ordered W$_{0.5}$Mo$_{0.5}$S$_2$, two-dimensional structure, uniaxial strain of +6% in the sheet plane, transverse to the shortest primitive vector, no Poisson relaxation / PBEsol (remark: without LO-TO splitting) / maximum zone-center phonon frequency (no LO-TO splitting): 444 cm-1
HfCrN$_2$ (P3m1, No. 156) / PET-OMat-S (machine-learned potential) (remark: without LO-TO splitting) / maximum zone-center phonon frequency (no LO-TO splitting): 574 cm-1
WRuIrCo (Pmmm, No. 47), +1.5% [100] uniaxial strain / optB88-vdW (remark: without LO-TO splitting) / maximum zone-center phonon frequency (no LO-TO splitting): 223 cm-1
SiC (carborundum) (Amm2, No. 38), biaxially strained by +3% in the (001) plane, cell otherwise fixed / non-SCC DFTB (tight binding) (remark: without LO-TO splitting) / maximum zone-center phonon frequency (no LO-TO splitting): 880 cm-1; vs experimental value: unstrained SiC (3C (zinc blende), F-43m): highest zone-centre phonon = 797.5 cm⁻¹ (292 K, FTIR reflectance)
K$_2$PtH$_6$ (potassium hexahydridoplatinate(IV)) (Fm$\bar{3}$m, No. 225) / PBEsol (remark: without LO-TO splitting) / maximum zone-center phonon frequency (no LO-TO splitting): 2105 cm-1
ordered CuSe$_{0.5}$Te$_{0.5}$ (P$\bar{6}$m2, No. 187) / PBE (remark: without LO-TO splitting) / maximum zone-center phonon frequency (no LO-TO splitting): 170 cm-1
CdZnTe2 (R3m) / PET-OMAD-S (machine-learned potential) (remark: without LO-TO splitting) / maximum zone-center phonon frequency (no LO-TO splitting): 178 cm-1
ordered AlP$_{0.75}$As$_{0.25}$ (Amm2, No. 38), lattice fixed to that of Ga$_4$P$_3$As / r²SCAN (remark: without LO-TO splitting) / maximum zone-center phonon frequency (no LO-TO splitting): 438 cm-1
Hf$_3$NbO$_8$ (Pmm2, No. 25) / MACE-MPA-0 (machine-learned potential) (remark: without LO-TO splitting) / maximum zone-center phonon frequency (no LO-TO splitting): 694 cm-1
ordered CsCl$_{0.6}$Br$_{0.4}$ (Cmmm, No. 65) / MACE-MPA-0 (machine-learned potential) (remark: without LO-TO splitting) / maximum zone-center phonon frequency (no LO-TO splitting): 158 cm-1
beta-gallium monoselenide, biaxial ε$_∥$ = +1.6%, (0001) plane / PET-OMat-S+D3(BJ) (machine-learned potential) (remark: without LO-TO splitting) / maximum zone-center phonon frequency (no LO-TO splitting): 293 cm-1; vs experimental value: unstrained GaSe (hexagonal layered (beta), P63/mmc): highest zone-centre phonon = 306.4 cm⁻¹ (single crystal, Raman scattering)
TiRu$_2$IrO$_8$ (Cmm2, No. 35) / PET-OMat-S (machine-learned potential) (remark: without LO-TO splitting) / maximum zone-center phonon frequency (no LO-TO splitting): 706 cm-1
L12 TaRh$_3$ / SevenNet-0 (machine-learned potential) (remark: without LO-TO splitting) / maximum zone-center phonon frequency (no LO-TO splitting): 142 cm-1
ordered Si$_{0.5}$Sn$_{0.5}$ (P6$_3$mc, No. 186), under uniaxial strain of +2% in the [1$\bar{1}$00] direction, other dimensions fixed / PET-MAD-S 1.6 (machine-learned potential) (remark: without LO-TO splitting) / maximum zone-center phonon frequency (no LO-TO splitting): 334 cm-1
In$_2$AlN$_2$Sb (P3m1, No. 156) / PET-OMAD-S (machine-learned potential) (remark: without LO-TO splitting) / maximum zone-center phonon frequency (no LO-TO splitting): 540 cm-1
ordered Mg$_{0.5}$Cd$_{0.25}$Zn$_{0.25}$O (P3m1, No. 156) / PBE+U (remark: without LO-TO splitting) / maximum zone-center phonon frequency (no LO-TO splitting): 603 cm-1
Ge4C (C2/m) / LDA (remark: without LO-TO splitting) / maximum zone-center phonon frequency (no LO-TO splitting): 662 cm-1
InS (indium(II) sulfide) (I4/mcm, No. 140) / LDA (remark: without LO-TO splitting) / maximum zone-center phonon frequency (no LO-TO splitting): 335 cm-1; vs experimental value: InS (Pnnm): highest zone-centre phonon = 317.6 cm⁻¹ (single crystal, 300 K, Raman scattering)
TiTa (Cmmm, No. 65) / SevenNet-0 (machine-learned potential) (remark: without LO-TO splitting) / maximum zone-center phonon frequency (no LO-TO splitting): 132 cm-1
Y$_2$GaSn$_2$Sb (Amm2, No. 38) / PET-OMAD-S (machine-learned potential) (remark: without LO-TO splitting) / maximum zone-center phonon frequency (no LO-TO splitting): 186 cm-1
wurtzite gallium monoarsenide, -0.75% [11$\bar{2}$0] uniaxial strain / LDA (remark: without LO-TO splitting) / maximum zone-center phonon frequency (no LO-TO splitting): 277 cm-1; vs experimental value: GaAs (P63mc): highest zone-centre phonon = 267 cm⁻¹ (nanostructure, Raman scattering at room temperature)
WNb$_2$ (P$\bar{3}$m1, No. 164) / PBE (remark: without LO-TO splitting) / maximum zone-center phonon frequency (no LO-TO splitting): 215 cm-1
Mn$_5$FeSi$_2$ (Amm2, No. 38) / SevenNet-0 (machine-learned potential) (remark: doubtful: it relaxed to a cell whose proportions differ from the given one's by over 8%; without LO-TO splitting) / maximum zone-center phonon frequency (no LO-TO splitting): 334 cm-1
InTe (C2/m), on the lattice of InSe / PET-MAD-S 1.6+D3(BJ) (machine-learned potential) (remark: without LO-TO splitting) / maximum zone-center phonon frequency (no LO-TO splitting): 237 cm-1
WHfO$_4$ (Cmmm, No. 65) / PET-OMat-S (machine-learned potential) (remark: doubtful: it relaxed to a cell whose proportions differ from the given one's by over 8%; without LO-TO splitting) / maximum zone-center phonon frequency (no LO-TO splitting): 737 cm-1
Al2PSb (R3m) / r²SCAN (remark: without LO-TO splitting) / maximum zone-center phonon frequency (no LO-TO splitting): 419 cm-1
HfSe$_2$ (hafnium(IV) selenide) (P$\bar{3}$m1, No. 164), lattice fixed to that of HfS$_2$ / vdW-DF2 (remark: without LO-TO splitting) / maximum zone-center phonon frequency (no LO-TO splitting): 217 cm-1
NaCl (common salt) / PBE+SOC (remark: without LO-TO splitting) / maximum zone-center phonon frequency (no LO-TO splitting): 175 cm-1; vs experimental value: NaCl (Fm-3m): highest zone-centre phonon = 164 cm⁻¹ (film, far-infrared transmission)
ordered In$_{0.5}$Ga$_{0.5}$Te (I4/mcm, No. 140), under uniaxial strain of +2.4% in the [001] direction, other dimensions fixed / PBEsol (remark: without LO-TO splitting) / maximum zone-center phonon frequency (no LO-TO splitting): 214 cm-1
ordered AlSe$_{0.75}$S$_{0.25}$ (P3m1, No. 156) / r2SCAN+D3(BJ)-ATM (remark: without LO-TO splitting) / maximum zone-center phonon frequency (no LO-TO splitting): 473 cm-1
ScTeCl, sheet, +1.2% uniaxial strain in its plane, at right angles to a shortest lattice vector / r²SCAN (remark: without LO-TO splitting) / maximum zone-center phonon frequency (no LO-TO splitting): 451 cm-1
AlBNP (P3m1, No. 156), biaxially strained by +2% in the (0001) plane, cell otherwise fixed / PET-OMat-S (machine-learned potential) (remark: without LO-TO splitting) / maximum zone-center phonon frequency (no LO-TO splitting): 822 cm-1